We ran v2-sregTM on tetragonal Ta₃Pd₂ in I4/mmm, No. 139 (+1.5% biaxial strain in the (100) plane) and found that its calculated band gap is 0.00 eV.
When rhombohedral HgGa₄As₄Se in R3m, No. 160 is calculated with hybrid DFT (HSE06), the calculated band gap is 0.98 eV.
We ran hybrid DFT (HSE06) on monoclinic Ag₅Te₂Cl in C2/m, No. 12 and found that its calculated band gap is 2.19 eV.
We ran PET-OMat-S (machine-learned potential) on rhombohedral TiNb₂AlC₃ in R3m, No. 160 and found that its lowest optical phonon at the zone centre (negative if imaginary) is 73.17 cm⁻¹.
We ran hybrid DFT (HSE06) on monoclinic AuInGeSe₂S₂ in C2, No. 5 (-1.6% uniaxial strain along [100]) and found that its calculated band gap is 1.73 eV.
When tetragonal TiNb₂Al in P4₂/mmc, No. 131 is calculated with PET-OMat-S (machine-learned potential), the lowest optical phonon at the zone centre (negative if imaginary) is 40.71 cm⁻¹.
We ran QSGW on orthorhombic Li₂HgSiS₂Se₂ in Fmm2, No. 42 and found that its calculated band gap is 3.08 eV.
When K2N2F in C2/m is calculated with DFT (PBEsol), the energy of formation is -1.18 eV/atom.
When tetragonal CaPt₂ZnGa in P4/nmm, No. 129 is calculated with hybrid DFT (HSE06), the bulk modulus is 110 GPa.
We ran DFT (r2SCAN) on orthorhombic Si₂GeSn in Pmm2, No. 25 (+3% biaxial strain in the (001) plane) and found that its volume is 24.9 Å³/atom.
When orthorhombic Pb₂ZrSnO₆ in Pmm2, No. 25 (+2% biaxial strain in the (001) plane) is calculated with hybrid DFT (HSE06), the volume is 14.5 Å³/atom.
When tetragonal Fe₄Al in I4/m, No. 87 is calculated with DFT (PBEsol), the spin polarisation near the Fermi level is -15.67 % and the largest spin moment on one atom is 2.128 μB.
When monoclinic Ge₅Si₄C₃ in Pm, No. 6 is calculated with TM (remark: doubtful: it includes the strain energy of another functional's geometry), the energy of formation is 0.37 eV/atom.
We ran DFT (PBEsol) on TiAu4 in I4/m (+1% biaxial strain in the (001) plane) (remark: doubtful: the average over energy may be far from the value at the Fermi level itself, and can even change the other way) and found that its density of states within about 0.2 eV of the Fermi level is 0.616 states/eV per atom.
We ran DFT (r2SCAN) on rhombohedral Mg₂GaVO₆ in R3, No. 146 and found that its calculated band gap is 2.19 eV.
We ran DFT (PBEsol) on orthorhombic FeCo₇ in Cmmm, No. 65 and found that its volume is 10.5 Å³/atom.
We ran SevenNet-l3i5 (machine-learned potential) on orthorhombic CrRuP in Pnma, No. 62 (+1.6% biaxial strain in the (001) plane) and found that its energy relative to the unstrained cell is 3.752 meV/atom and its mean in-plane stress, positive in tension is 2.880 GPa.
When rhombohedral GeBi₆Te₁₀ in R-3m, No. 166 (-1.2% biaxial strain in the (0001) plane) is calculated with rev-vdW-DF2, the energy relative to the unstrained cell is 2.008 meV/atom and the mean in-plane stress, positive in tension is -0.779 GPa.
We ran DFT (r2SCAN) on Ni4Cu3 in I4/mmm and found that its volume is 10.9 Å³/atom.
When orthorhombic GdCoPbSi₂ in Aem2, No. 39 is calculated with PET-OMat-S (machine-learned potential), the volume is 19.5 Å³/atom.
When monoclinic Ca₂BiNbO₆ in C2/m, No. 12 (-2% uniaxial strain along [010]) is calculated with hybrid DFT (HSE06), the longest distance from Ca to its first shell of neighbours is 2.416 Å and the mean transverse strain is 0.533 %.
When cubic Ag₄ZnCdO₈ in F-43m, No. 216 is calculated with DFT (PBEsol) (remark: doubtful: the cells may be in different spin or electronic states, so their differences needn't come from the stated change), the density of states within about 0.4 eV of the Fermi level is 0.934 states/eV per atom.
We ran hybrid DFT (HSE06) on tetragonal WPd₃Cu₂ in P4/mmm, No. 123 (-2% biaxial strain in the (001) plane) and found that its density of states within about 0.2 eV of the Fermi level is 0.416 states/eV per atom.
We ran SevenNet-0 (machine-learned potential) on cubic RbKNaAuF₆ in F-43m, No. 216 and found that its energy of formation is -2.08 eV/atom.
We ran DFT (PBEsol) on cotunnite-type CaH2 in Pnma and found that its shear modulus (Hill average) is 35.02 GPa, its Young's modulus (Hill average) is 85.23 GPa, its Poisson's ratio (Hill average) is 0.217, its longitudinal speed of sound in a polycrystal is 6.892 km/s and its transverse speed of sound in a polycrystal is 4.143 km/s.
When Co2Pd4Ni3 in C2/m is calculated with DFT (r2SCAN), the volume is 12.9 Å³/atom.
When tetragonal LaNd₂SnO in P4/mmm, No. 123 is calculated with SevenNet-0 (machine-learned potential), the volume is 25.0 Å³/atom.
We ran SOGGA on tetragonal U₂NBiTe₂ in P-4m2, No. 115 and found that its calculated band gap is 0.00 eV.
When C12H8O2S (C2/c) is measured, a = 10.043, b = 13.844, c = 7.024 Å (single crystal, 173 K, single-crystal X-ray diffraction, on the paper's own axes). We ran HSE06+D3 on monoclinic C₁₂H₈O₂S in C2/c, No. 15 and found that its lattice constant a is 9.911 Å, its lattice constant b is 13.78 Å, its lattice constant c is 7.057 Å, its density is 1.491 g/cm³, its mean distance to the nearest neighbour is 1.180 Å and its β of the conventional cell is 90.61 °.
When In4Al2N3As3 in P3m1 is calculated with mBEEF, the volume is 19.7 Å³/atom.
We ran DFT (r2SCAN) on tetragonal Ti₂Co₄CuRh in P4/mmm, No. 123 (at 2.5 GPa) (remark: doubtful) and found that its volume is 12.0 Å³/atom.
When rhombohedral Na₄CsH₅ in R-3m, No. 166 is calculated with DFT (PBEsol), the energy of formation is -0.16 eV/atom.